According to SevenNet-l3i5+D3(BJ) (machine-learned potential), C2HgN2S2 in C2/m has an atomic volume of 19.0 Å³/atom. Experimentally, it has a volume of 20.12 Å³/atom (diffraction). At the hybrid DFT (HSE06) level, BiSbTe2O7 in No. 15 shows an atomic volume of 17.2 Å³/atom. At the DFT (r2SCAN) level, MoPt2 in No. 71 (at 8 GPa) shows an atomic volume of 14.7 Å³/atom. Measurements on MoPt2 (Immm) at ambient pressure find a volume of 14.77 Å³/atom (diffraction). At the DFT (LDA) level, BaPd2Sb2 in No. 139 (under uniaxial strain of +3.6% in the [100] direction) shows an atomic volume of 24.1 Å³/atom. At the HSEsol level, Sc6MgZnO2 in Fm-3m (+1.6% biaxial strain in the (110) plane) shows an atomic volume of 17.2 Å³/atom. According to TPSS, Bi8Te3 in R-3m has an atomic volume of 35.4 Å³/atom. At the rev-vdW-DF2 level, ZrSnS3Se in No. 8 shows an atomic volume of 23.8 Å³/atom. According to DFT (PBEsol), Pt3Ni3GeSi2 in I-4m2 (at 2 GPa) has an atomic volume of 14.1 Å³/atom.